Calculated properties

formula & space group & case & functional & remark & result & experiment \\
\hline
TaCo6Al5 & Cmmm & - & PBEsol & - & density of states within about 0.4 eV of the Fermi level 0.562 states/eV per atom; spin polarisation near the Fermi level 22.02 %; largest spin moment on one atom 0.402 μB & - \\
HfV2Ga4 & I4/mmm & neutral Hf vacancy, 28-atom cell, from the pure elements & MACE-MPA-0 (machine-learned potential) & - & formation energy 1.6 eV & - \\
(110) Sr2MgSb2 surface & Cmc2_1, no. 36 & 9.2 Å thick & r2SCAN & - & computed band gap 1.1 eV & - \\
Sc2TeSe & R-3m, no. 166 & - & r2SCAN & - & volume 23 Å³ per atom & - \\
Cu3AlS4 & I-42m, no. 121 & neutral Cu monovacancy (site 2 of 2), relative to the pure elements, supercell of 40 atoms & LDA & doubtful: it includes the strain energy of another functional's geometry & formation energy 1.9 eV & - \\
Hf2WAl3 & R-3m, no. 166 & - & LDA & - & density of states within about 0.4 eV of the Fermi level 0.647 states/eV per atom & - \\
SrTeO4 & I4_1/a, no. 88 & neutral H interstitial, relative to the pure elements, supercell of 24 atoms & PBEsol & doubtful: it relaxed to a cell whose proportions differ from the given one's by over 8% & formation energy -0.1 eV & - \\
Y3IrNi2Al3 & P-62m, no. 189 & - & r2SCAN & - & volume 19 Å³ per atom & - \\
(100) CrB-type VB surface & - & 9.0 Å thick & LDA (VWN) & - & density of states within about 0.2 eV of the Fermi level 0.697 states/eV per atom & - \\
YSc2In3N6 & Pmm2, no. 25 & neutral antisite Y on the In sublattice (site 1 of 3), relative to the pure elements, supercell of 24 atoms & r2SCAN & - & formation energy -4.0 eV & - \\
(101) Ti5AlPb2 surface & I4/mcm, no. 140 & 11.6 Å thick & HSE12s & doubtful: it includes the strain energy of another functional's geometry & surface energy 1.6 J/m² & - \\
TiMo3 & P2_1/m, no. 11 & - & EAM (force field) & - & volume 16 Å³ per atom & - \\
(10-11) Y2C electride surface & R-3m, no. 166 & 12.2 Å thick & WC & - & work function 1.7 eV & Y2C (R-3m): work function 2.9 eV (polycrystal, photoelectron spectroscopy) \\
Rb2AgAuH6 & I4/mmm, no. 139 & neutral Ag monovacancy, 40 atoms/cell & B1WC & - & computed widest gap near the Fermi level 1.645 eV; computed gap between filled and empty levels 0.000 eV; net spin moment of the cell 1 μB; largest spin moment on one atom 0.127 μB & - \\
KNaMg2P2 & P4mm & - & HSE06 & - & computed widest gap near the Fermi level 2.196 eV; computed gap between filled and empty levels 2.196 eV & - \\
Co2CuAl3 & P4/mmm & (110) surface, 4.0 Å film & HSE06 & - & density of states within about 0.2 eV of the Fermi level 0.257 states/eV per atom; largest spin moment on one atom 1.722 μB & - \\
Ta3Nb8 & C2/m & neutral Ta-on-Nb antisite (next to 3 Nb and 5 Ta), 33-atom cell, Ta-rich & PET-MAD-S 1.6 (machine-learned potential) & - & formation energy 0.0 eV & - \\
Cs2CuAgO2 & Fmmm, no. 69 & - & MACE-MPA-0 (machine-learned potential) & - & shear modulus (Hill average) 6.75 GPa; Young's modulus (Hill average) 18.44 GPa; highest zone-centre vibration of the computed cell 580.3 cm⁻¹; energy of mixing from CsAgO and CsCuO in the I4/mmm structure -6.012 meV/atom; Poisson's ratio (Hill average) 0.365; longitudinal speed of sound in a polycrystal 2.564 km/s & - \\
Ni3CuAl2 & Cmmm, no. 65 & - & PBEsol & - & bulk modulus 180 GPa & - \\
LiAuH2 & R-3m & (11-20) surface, 4.7 Å film & r2SCAN & - & computed band gap 2.0 eV & - \\
(11-20) Co3Cu surface & R-3m, no. 166 & 3.7 Å thick & r2SCAN+rVV10 & - & density of states within about 0.2 eV of the Fermi level 0.699 states/eV per atom; largest spin moment on one atom 2.104 μB & - \\
FrLiMgTe2 & I-4m2 & - & DD-r2SCANH & - & computed widest gap near the Fermi level 3.955 eV; computed gap between filled and empty levels 3.955 eV & - \\
pyrite-type MgO2 & - & Mg-site Ba, substitution level 1/16 & optB88-vdW & doubtful: it includes the strain energy of another functional's geometry & substitution energy 1.8 eV & - \\
(11-20) CuSiAsS surface & R3m, no. 160 & 9.4 Å thick & v2-sregTM & - & ionization potential 5.2 eV & - \\